K₂BaSnTe₄ in I4̄2m by r²SCAN+rVV10 → computed band gap 1.12 eV
Sr2NiH4 in P-3m1 by DD-r²SCANH with spin-orbit coupling → computed band gap 0.37 eV
barium hexafluorosilicate in R3̄ by DFT-HSE06 → computed band gap 10.51 eV
ZrICl in Pnma by HSEsol → computed band gap 1.03 eV
K2ThCl6 in I4/m by DD-r²SCANH with spin-orbit coupling → computed band gap 8.48 eV
ordered Na₀.₅Li₀.₅PO₃ in C222 by DFT-HSE06 → computed band gap 6.98 eV
Cs₂SiH₆ in Fm3̄m, start: HSE06 by GW (G₀W₀@HSE06) → computed band gap 5.11 eV
hafnium oxide in P4₂/m by DFT-HSE06 → computed band gap 6.34 eV [experiment: HfO2 (phase not stated): band gap 5.8 eV (approximate value)]
Ba₃InSe₄Br in I4/mcm by DFT-HSE06 → computed band gap 3.15 eV
Nb₄Co₂C in Fd3̄m by DFT-r2SCAN → computed band gap 0.00 eV
rhombohedral BiI3 in R-3 by HSE06+D3 → computed band gap 3.03 eV [experiment: band gap 1.69 eV (optical absorption)]
CaPtO₃ in Cmcm by DFT-HSE06 → computed band gap 3.11 eV
NbKrIBr₄ in P1̄ by DFT-HSE06 → computed band gap 2.21 eV
BaNiC₂ in P4/nmm by r²SCAN+rVV10 → computed band gap 0.26 eV
KBe₂H₅ in P6mm by DFT-HSE06 → computed band gap 4.51 eV
LiSbSi2O6 in Cc by DFT-r2SCAN → computed band gap 4.40 eV
CuPt-ordered GaAs₀.₅P₀.₅ by DFT-r2SCAN → computed band gap 1.46 eV [experiment: GaAs0.5P0.5 (alloy, F-43m): band gap 2.0 eV (300 K)]
AlGeS in R3̄m, start: HSE06 by GW (G₀W₀@HSE06) → computed band gap 1.49 eV
Ba₃MgSi₂O₈ in P3̄m1 by DFT-HSE06 → computed band gap 6.57 eV
ScZr₂Si₃ in Cmcm by DFT-PBE → computed band gap 0.00 eV
Rb₂PdBr₅ in I4/mmm by HSEsol → computed band gap 1.08 eV
RbInBr₄ in I4₁/a by DFT-HSE06 → computed band gap 4.02 eV
Ta₃VO₆ in P1̄ by DFT-PBE → computed band gap 0.32 eV
strontianite (SrCO3) in Pnma by DD-r²SCANH with spin-orbit coupling → computed band gap 8.88 eV
rubidium lithium molybdate in P2₁3 by an optimally tuned hybrid with spin-orbit coupling → computed band gap 7.79 eV
Fe₄SiO₅(PO₄)F in I4̄m2 by r²SCAN+U → computed band gap 0.87 eV
Pb3(IO3)2F4 in C2/m by DFT-HSE06 → computed band gap 4.70 eV
Sr₂SI₂ in P3̄m1 by DFT-HSE06 → computed band gap 3.97 eV
NiCu₂ in Immm by DFT-r2SCAN → computed band gap 0.00 eV
BaBeCoO4 in P63 by r²SCAN+U → computed band gap 1.72 eV
Fe2CrMoO6 in R3 by r²SCAN+U → computed band gap 1.23 eV
ZnNi₂Co₂O₅ in R3̄m by r²SCAN+U → computed band gap 2.49 eV